{"compound": "cubic lithium antimonide", "system": "shear strain of +1.2% between the [110] and [001] directions", "lab value": "Li3Sb (Fm-3m): smallest direct gap = 3.1 eV (film, optical)", "method": "optPBE-vdW", "calculated minimum vertical band gap [eV]": 2.349}
{"compound": "Hg4SSeTe2", "space_group": "Amm2", "method": "r²SCAN50", "calculated minimum vertical band gap [eV]": 2.120}